Calculations on GaAlAs2 (space group Cm, no. 8) (+1.6% uniaxial strain along [100]) with PW91 yield a computed VBM–CBM gap of 1.01 eV.
With PET-OMat-S (machine-learned potential), we obtain for monoclinic ZrO2 (space group P21/c) (-0.5% biaxial strain in the (010) plane) an average volume per atom of 12.0 A^3/atom. When unstrained ZrO2 (P21/c) is measured, the volume is 11.74 Å³/atom (diffraction).
Calculations on CsRbSnI6 (space group F-43m, no. 216) with GGA-PBEsol yield a unit cell dimension a of 11.51 Å, a D_calc of 4.784 g/cc, an average nearest-neighbour interatomic distance of 3.136 Å, a smallest first-neighbour distance of iodine of 2.869 Å and a largest I–ligand distance in the first coordination shell of 2.869 Å.
With GGA-PBEsol, we obtain for CuGaSTe (space group Aem2, no. 39) an average volume per atom of 22.6 A^3/atom.
With vdW-DF-cx, we obtain for 14H-SiC (remark: doubtful: it includes the strain energy of another functional's geometry) a formation energy of -0.29 eV per atom. Experiment gives SiC (phase not stated) a formation enthalpy of -65.3 kJ/mol (298 K).
Calculations on In2SeS (space group R3m, no. 160) with LDA yield an average volume per atom of 26.4 A^3/atom.
Calculations on WMoTe4 (space group P-6m2) (+1.6% biaxial strain in the (0001) plane) with GGA-PBE yield a computed VBM–CBM gap of 0.65 eV.
Calculations on rock-salt KBr (space group Fm-3m, no. 225) (at 1 GPa) with GGA-PBE yield a computed VBM–CBM gap of 4.58 eV. Experiment gives KBr (rock salt, Fm-3m) at ambient pressure a band gap of 7.4 eV (mostly low-temperature values).
Calculations on La2CoSiO6 (space group P4/mmm, no. 123) with GGA-PBEsol yield a formation energy of -2.79 eV per atom.
Calculations on KSrFeO3 (space group Cmce) with r²SCAN yield a largest atomic spin magnetic moment of 3.850 μ_B.
Calculations on Co3NiSi4 (space group R3) (at 4 GPa) with GFN1-xTB (tight binding) yield an average volume per atom of 11.4 A^3/atom.
Calculations on InGa2AsSb2 (space group Cm, no. 8) (+2.4% uniaxial strain along [100]) with GGA-PBEsol yield an average volume per atom of 28.8 A^3/atom.
Calculations on BaSrTi2O6 (space group P4/mmm, no. 123) (-0.5% uniaxial strain along [001]) with PET-MAD-S 1.6 (machine-learned potential) yield an average volume per atom of 12.3 A^3/atom.
With SCAN, we obtain for C15 ZrV2 (space group Fd-3m) (+1% biaxial strain in the (110) plane) an average volume per atom of 16.3 A^3/atom. Measurements on unstrained ZrV2 (Fd-3m) find a volume of 17.01 Å³/atom (diffraction).
With GGA-PBEsol, we obtain for BaAg2S2 (space group P-3m1, no. 164) (-1.5% biaxial strain in the (10-10) plane) a length of lattice vector c of 7.041 Å, a D_calc of 6.117 g/cc, an average nearest-neighbour interatomic distance of 2.700 Å, a smallest first-neighbour distance of sulfur of 2.605 Å, a largest S–ligand distance in the first coordination shell of 2.620 Å and an εzz (z normal to the (10-10) plane) of 1.306 %. In experiments on unstrained BaAg2S2 (P-3m1), a = 4.386, c = 7.194 Å (X-ray diffraction).
With LDA, we obtain for InTlSe2 (space group I4/mcm, no. 140) (+1.5% biaxial strain in the (001) plane) a DOS within ~0.2 eV of EF of 0.252 states/eV per atom, an energy relative to the unstrained structure of 1.075 meV/atom and a ⟨σ∥⟩ (tension positive) of 0.541 GPa.
With HSE06@PBE, we obtain for Ba2InSbSe5 (space group Cmc21, no. 36) (-3% biaxial strain in the (001) plane) a computed VBM–CBM gap of 1.56 eV. Experiment gives unstrained Ba2InSbSe5 (Cmc21) a band gap of 1.92 eV (powder).
With SevenNet-l3i5 (machine-learned potential), we obtain for SrCaPb2O6 (space group Imm2, no. 44) an average volume per atom of 15.0 A^3/atom.
Calculations on InGa2AlSb4 (space group R3m, no. 160) (+2% biaxial strain in the (11-20) plane) with PET-OMAD-S (machine-learned potential) yield an energy relative to the unstrained structure of 7.092 meV/atom and a ⟨σ∥⟩ (tension positive) of 1.836 GPa.
With GGA-PBEsol, we obtain for W2MoSi6 (space group C222, no. 21) (+1.2% biaxial strain in the (100) plane) a unit cell dimension a of 4.547 Å, a lattice parameter b of 8.025 Å, a length of lattice vector c of 6.669 Å, a D_calc of 8.627 g/cc, an average nearest-neighbour interatomic distance of 2.577 Å and a smallest first-neighbour distance of silicon of 2.570 Å.
Calculations on Ag2PbO2 (space group C2/c) (-1.5% biaxial strain in the (001) plane) with r²SCAN yield an energy relative to the unstrained structure of 1.365 meV/atom and a ⟨σ∥⟩ (tension positive) of -0.698 GPa.
With PW91, we obtain for Lu6GaAlC2 (space group P4/mmm, no. 123) (remark: doubtful) a DOS within ~0.2 eV of EF of 0.167 states/eV per atom.
With r²SCAN, we obtain for AlNbO4 (space group Pbcn, no. 60) a unit cell dimension a of 4.478 Å, a lattice parameter b of 11.30 Å, a length of lattice vector c of 4.760 Å, a D_calc of 5.072 g/cc, an average nearest-neighbour interatomic distance of 1.883 Å and a smallest first-neighbour distance of niobium of 1.910 Å.
Calculations on skutterudite RhSb3 with SevenNet-0 (machine-learned potential) yield a bulk modulus B of 88 GPa. Experiment gives it a bulk modulus of 95 GPa (skutterudite, powder, 298 K, Birch fit below 10 GPa, B0' fixed at 6, high-pressure XRD).